First-principles data

Na2O in Pn-3m, No. 224 by SevenNet-l3i5 (machine-learned potential) → volume per atom 21.7 Å³/atom; vs lab value: Na2O (Fm-3m): volume = 14.25 Å³/atom (diffraction)
wurtzite BeTe, -1.5% biaxial strain parallel to (0001) by vdW-DF-C09 → volume per atom 21.8 Å³/atom
Cs2LiBiCl6 in Fm-3m, at 4 GPa by DFT (PBEsol) → volume per atom 25.5 Å³/atom
GeC in P63/mmc, No. 194, pressure: 1.5 GPa by r2SCAN+D3(BJ) → volume per atom 15.4 Å³/atom
NaCl-type LaP by DFT (PBE) → volume per atom 27.7 Å³/atom; vs lab value: volume = 27.34 Å³/atom (diffraction)
ordered Ba0.5Sr0.5PbO3 in P4/mmm, No. 123 by DFT (PBEsol) → volume per atom 15.5 Å³/atom
InGa2P3 in Imm2, No. 44 by PET-OMAD-S (machine-learned potential) → volume per atom 21.8 Å³/atom
Cd3In in Pm-3m, No. 221 by DFT (r2SCAN) → volume per atom 22.7 Å³/atom
InGaAlP3 in P3m1, No. 156 by PET-OMat-S (machine-learned potential) → volume per atom 22.6 Å³/atom
VAl in P-6m2, No. 187, +3% biaxial strain parallel to (0001) by DFT (PBEsol) → volume per atom 14.8 Å³/atom
ordered In0.5Al0.5Sb in Cm, No. 8, +1% [010] uniaxial strain by MACE-MPA-0 (machine-learned potential) → volume per atom 26.3 Å³/atom
Mn3IrGe in P212121, No. 19 by DFT (PBE) → volume per atom 14.1 Å³/atom